| formula | symmetry | system | theory | remark | result | experiment |
|---|---|---|---|---|---|---|
| RuCoNi | No. 156 | - | DFT (PBEsol) | - | D(E) averaged from about 0.2 eV below to about 0.2 eV above E_F 1.479 states/eV per atom; average Fermi velocity 2.868 10⁵ m/s; spin polarization near the Fermi level -19.99 %; largest single-site spin moment (m_max) 1.509 μB | - |
| titanium(IV) sulfide (TiS2) | No. 194 | two-dimensional crystal, 1 ML | HSE06 hybrid DFT | - | computed minimum vertical band gap 2.119 eV | - |
| half-Heusler ScPtSb | No. 216 | - | DFT (PBEsol) | - | directional harmonic mean hole mass ⟨1/m_h*⟩⁻¹ 0.225 mₑ; polycrystalline shear modulus in the Voigt-Reuss-Hill approximation 58.87 GPa; Hill-averaged Young's modulus 152.7 GPa; C11 189.4 GPa; C12 93.11 GPa; C44 67.34 GPa | - |
| graphite (carbon) | No. 194 | substitutional Li (Li(C)) (site 1 of 2), 2.08% Li-doped | rev-vdW-DF2 | doubtful: the cell's symmetry or starting geometry may have kept it from a lower structure | total spin magnetic moment of the cell 2.998 μB; largest single-site spin moment (m_max) 0.397 μB | - |
| platinum diselenide (PtSe2) | - | two-dimensional crystal | DFT (PBEsol) | - | E_vac − E_VBM 5.73 eV | - |
| pyrite-type zinc diselenide | - | (110)-oriented surface, 9.0 Å slab | DFT (PBE) | - | conduction band minimum below the vacuum level 4.36 eV | - |
| lithium antimonide (Li3Sb) | No. 221 | (111)-oriented surface, 7.1 Å slab | DFT-LDA | - | work function Φ 4.04 eV | - |
| HfTiSe4 | No. 7 | (010)-oriented surface, 6.5 Å slab | DFT (PBEsol) | - | ⟨d_NN⟩ 2.453 Å; separation of the film's two opposite outermost atomic planes 5.948 Å; shortest nearest-neighbor distance 2.353 Å | - |
| CuGaW2O8 | No. 3 | P substitutional on O (P(O)) (site 4 of 4), substitution level 1/16 | BLYP | doubtful: the moment doesn't fit the electron count, so bands are partly filled on this k-mesh | computed maximum gap around the Fermi energy 0.666 eV; computed E_LUMO − E_HOMO 0.000 eV | - |
| TiSSe | P63mc | sheet, 5 layers | DFT-LDA | doubtful: the k-mesh, or the interpolation on it, may be too coarse | D(E) averaged from about 0.2 eV below to about 0.2 eV above E_F 0.286 states/eV per atom | - |
| chromium(III) oxychloride (CrOCl) | No. 59 | two-dimensional crystal, 2-layer stack | rev-vdW-DF2 | - | conduction band minimum below the vacuum level 5.17 eV | - |
| tin(IV) sulfide (SnS2) | - | neutral Sn antisite on the S site (Sn(S)) in a sheet, periodic cell with 36 atoms | DFT (PBE) | doubtful | E_vac − E_VBM 5.58 eV | - |
| MnPtSb | No. 216 | - | DFT (PBE) | - | D(E) averaged from about 0.4 eV below to about 0.4 eV above E_F 0.280 states/eV per atom; spin polarization near the Fermi level 72.03 %; largest single-site spin moment (m_max) 3.807 μB | ordered moment 4.02 μB (half-Heusler, for Mn, spin moment only, XMCD sum rules) |
| 2H-silicon carbide | No. 186 | B substitutional on C (B(C)), 1-in-18 doping, with +1.5% equibiaxial strain parallel to (0001) | DFT-LDA | doubtful | substitution energy E_sub 2.01 eV | - |
| α-germanium monosulfide | - | - | DFT-LDA | - | computed minimum vertical band gap 0.995 eV | smallest direct gap 1.6 eV (single crystal, room-temperature absorption) |
| BaSrZr2O6 | Fm-3m | - | rigid-ion Morse (force field) | - | volume per atom 14.6 Å^3/atom | - |
| GeSi5 | No. 156 | (11-20)-oriented surface, H-capped slab of thickness 7.8 Å | DFT (PBE) | - | E_vac − E_VBM 4.71 eV | - |
| Re2Ru3Pd3 | P-1 | Au substituting for Ru (next to 5 Pd, 3 Re and 4 Ru), 1 in 12 | DFT (PBE) | - | substitution energy E_sub 0.35 eV | - |
| ZrNbCN | R3m | - | DFT (PBEsol) | - | D(E) averaged from about 0.4 eV below to about 0.4 eV above E_F 0.324 states/eV per atom | - |
| sodium lanthanum oxide (NaLaO2) | No. 166 | (11-20)-oriented surface, 7.2 Å slab | r2SCAN meta-GGA | - | conduction band minimum below the vacuum level 0.93 eV | - |
| Ti3MoSe4Te4 | No. 156 | Bi substitutional on Te (Bi(Te)) (site 1 of 4), 6.25% Bi-doped | rev-vdW-DF2 | - | cell length a 3.521 Å; cell length c 26.96 Å; average nearest-neighbor distance at the 3-coordinate dopant site 3.033 Å; relative change in volume per atom -0.193 % | - |
| Cs3SnPb2Br9 | No. 164 | - | DFT (PBEsol) | - | formation energy from the elements -1.40 eV/atom | - |
| LaGa2 | P6/mmm | - | DFT (PBE) | - | cell length a 4.347 Å; cell length c 4.454 Å; crystal density 6.341 g cm⁻³; ⟨d_NN⟩ 2.792 Å; shortest nearest-neighbor distance 2.510 Å | a = 4.32, c = 4.416 Å (AlB2 type) |
| HfZrC2 | R-3m | (10-10) surface, 3.8 Å film | DFT (PBEsol) | - | computed band gap E_g 0.38 eV | - |